{"formula": "Mn3Co3GaGe", "sg": "P4mm", "case": "+2% [001] uniaxial strain", "xc": "rSCAN", "electronic density of states near the Fermi level (within about 0.2 eV) [states/eV per atom]": 0.777, "spin polarisation in the vicinity of the Fermi level [%]": -25.51, "maximum local spin moment [Bohr magnetons]": 2.958}
{"formula": "PdPtCo2O4", "sg": "P2/m", "case": "+1.5% (010) biaxial strain", "xc": "DFT-PBE", "electronic density of states near the Fermi level (within about 0.2 eV) [states/eV per atom]": 0.223, "strain-induced change in total energy [meV atom⁻¹]": 6.532, "avg. in-plane stress (+ = tension) [GPa]": 6.680}
{"formula": "YAu2Tl", "sg": "Fm-3m", "case": "pressure: 1.5 GPa", "xc": "DFT-PBEsol", "electronic density of states near the Fermi level (within about 0.2 eV) [states/eV per atom]": 0.416, "average vF [10⁵ m/s]": 8.869}
{"formula": "HfNi2Si2", "sg": "I4/mmm", "xc": "LDA (VWN)", "electronic density of states near the Fermi level (within about 0.2 eV) [states/eV per atom]": 0.518}
{"formula": "Co3Pd", "sg": "Imm2", "case": "-3% [100] uniaxial strain", "xc": "DFT (r2SCAN)", "electronic density of states near the Fermi level (within about 0.2 eV) [states/eV per atom]": 0.787, "average vF [10⁵ m/s]": 3.685, "spin polarisation in the vicinity of the Fermi level [%]": -69.77, "maximum local spin moment [Bohr magnetons]": 1.929}
{"formula": "W2CrAlN2", "sg": "P4mm", "case": "-0.5% (001) biaxial strain", "xc": "DFT (r2SCAN)", "electronic density of states near the Fermi level (within about 0.2 eV) [states/eV per atom]": 0.551}
{"formula": "Cu3In3Sn2", "sg": "P4mm", "xc": "DFT-PBE", "electronic density of states near the Fermi level (within about 0.2 eV) [states/eV per atom]": 0.428}
{"formula": "GaAl2", "sg": "P-3m1", "case": "+2.4% biaxial strain in the (0001) plane", "xc": "DFT (LDA)", "electronic density of states near the Fermi level (within about 0.2 eV) [states/eV per atom]": 0.380, "average vF [10⁵ m/s]": 13.85}
{"formula": "SrVPb2", "sg": "I4/mmm", "xc": "DFT-PBEsol", "electronic density of states near the Fermi level (within about 0.2 eV) [states/eV per atom]": 0.952}
{"formula": "PtCoSi4", "sg": "R-3m", "xc": "SCAN", "electronic density of states near the Fermi level (within about 0.2 eV) [states/eV per atom]": 0.186}
{"formula": "Na2Al2SiSb", "sg": "P4mm", "xc": "revTPSS", "remark": "doubtful", "electronic density of states near the Fermi level (within about 0.2 eV) [states/eV per atom]": 0.301}
{"formula": "Pd4SiGe", "sg": "P-6m2", "case": "in the unit cell of Co4SiGe", "xc": "RPBE", "electronic density of states near the Fermi level (within about 0.2 eV) [states/eV per atom]": 0.328}
{"formula": "Sr2Fe2OS2F2", "sg": "I4/mmm", "case": "+2% [100] uniaxial strain", "measured": "Sr2Fe2OS2F2 (I4/mmm): ordered moment = 3.3 μB (for Fe, give or take 0.1, taking the structure to be a non-collinear two-k one, at 12 to 20 K, by neutron diffraction, on a powder)", "xc": "revTPSS", "electronic density of states near the Fermi level (within about 0.2 eV) [states/eV per atom]": 0.315, "spin polarisation in the vicinity of the Fermi level [%]": -59.64, "maximum local spin moment [Bohr magnetons]": 3.480}
{"formula": "sudburyite (PdSb)", "sg": "P63/mmc", "case": "started as P63/mmc", "xc": "RPBE", "electronic density of states near the Fermi level (within about 0.2 eV) [states/eV per atom]": 0.480, "average vF [10⁵ m/s]": 7.598}
{"formula": "TaMo2W4Al", "sg": "P4/mmm", "xc": "DFT-PBEsol", "electronic density of states near the Fermi level (within about 0.2 eV) [states/eV per atom]": 0.761}
{"formula": "Si4C3Ge", "sg": "P3m1", "case": "pressure: 1.5 GPa", "xc": "GFN1-xTB (tight binding)", "electronic density of states near the Fermi level (within about 0.2 eV) [states/eV per atom]": 0.204}